CaAs2O6 in P-31m by r2SCAN (remark: without LO-TO splitting) => top optical phonon 758 cm-1
NaIn(OH)4 in P1 by r2SCAN (remark: without LO-TO splitting) => top optical phonon 3732 cm-1
CuBr in P4/nmm by r2SCAN (remark: without LO-TO splitting) => top optical phonon 168 cm-1; vs observed: CuBr (F-43m): highest zone-centre phonon = 135 cm⁻¹ (77 K, inelastic neutron scattering)
Mg2GeSe4 in Pnma by r2SCAN (remark: without LO-TO splitting) => top optical phonon 319 cm-1
KBaCoH6 in F-43m by r2SCAN (remark: without LO-TO splitting) => top optical phonon 1777 cm-1
K2Nb2Si3O12 in C2/c by r2SCAN (remark: without LO-TO splitting) => top optical phonon 1112 cm-1
Pa4N6S in R-3m by r2SCAN (remark: without LO-TO splitting) => top optical phonon 737 cm-1
YSGG (Y3Sc2Ga3O12) by r2SCAN (remark: without LO-TO splitting) => top optical phonon 739 cm-1
GaGeSiAs in R3m by r2SCAN (remark: without LO-TO splitting) => top optical phonon 401 cm-1
KBaTiTaO6 in R3m by r2SCAN (remark: without LO-TO splitting) => top optical phonon 848 cm-1
Sn3SeS2 in P21/c by r2SCAN (remark: without LO-TO splitting) => top optical phonon 278 cm-1
KNa2PO4 in P-1 by r2SCAN+rVV10 (remark: without LO-TO splitting) => top optical phonon 1074 cm-1
CsBaI3 in P4/nmm by r2SCAN+rVV10 (remark: without LO-TO splitting) => top optical phonon 103 cm-1
MgSnS2 in I41/amd by r2SCAN+rVV10 (remark: without LO-TO splitting) => top optical phonon 282 cm-1
stannite Cu2ZnSiTe4 in I-42m by r2SCAN+rVV10 (remark: without LO-TO splitting) => top optical phonon 352 cm-1
ordered LiI0.4Br0.6 in I4/mmm by r2SCAN (remark: without LO-TO splitting) => top optical phonon 314 cm-1
BaCa3Zr4O12 in R3 by r2SCAN (remark: without LO-TO splitting) => top optical phonon 743 cm-1
Rb2Cd(SeO3)2 in R-3m by HSE06 (remark: without LO-TO splitting) => top optical phonon 840 cm-1
BiThO3(IO3) in Pbca by r2SCAN+D4 (remark: without LO-TO splitting) => top optical phonon 785 cm-1
AgNbCl6 in R-3 by r2SCAN+rVV10 (remark: without LO-TO splitting) => top optical phonon 366 cm-1
Rb2PbF4 in Pnma by r2SCAN (remark: without LO-TO splitting) => top optical phonon 462 cm-1
B2O3 in Fdd2 by r2SCAN (remark: without LO-TO splitting) => top optical phonon 1533 cm-1
KNaO in P4/nmm by r2SCAN (remark: without LO-TO splitting) => top optical phonon 340 cm-1
Tl2Mg(CO3)2 in R-3m by HSE06 (remark: without LO-TO splitting) => top optical phonon 1484 cm-1
β-HgO2 by r2SCAN+D4 (remark: without LO-TO splitting) => top optical phonon 850 cm-1
ScOAt in Pmmn by r2SCAN+D4 (remark: without LO-TO splitting) => top optical phonon 532 cm-1
RbAlSi2Te6 in P1 by r2SCAN+rVV10 (remark: without LO-TO splitting) => top optical phonon 381 cm-1
NaGa2AlF6 in Fm-3m by r2SCAN (remark: without LO-TO splitting) => top optical phonon 581 cm-1
Nd2TiO2N2 in Cmce by r2SCAN (remark: without LO-TO splitting) => top optical phonon 853 cm-1
tetragonal CsAuCl3 perovskite in I4/mmm by r2SCAN+rVV10 (remark: without LO-TO splitting) => top optical phonon 330 cm-1
NdAgTi2O6 in Cmcm by r2SCAN (remark: without LO-TO splitting) => top optical phonon 804 cm-1
BeCN2 in I-4m2 by r2SCAN (remark: without LO-TO splitting) => top optical phonon 2151 cm-1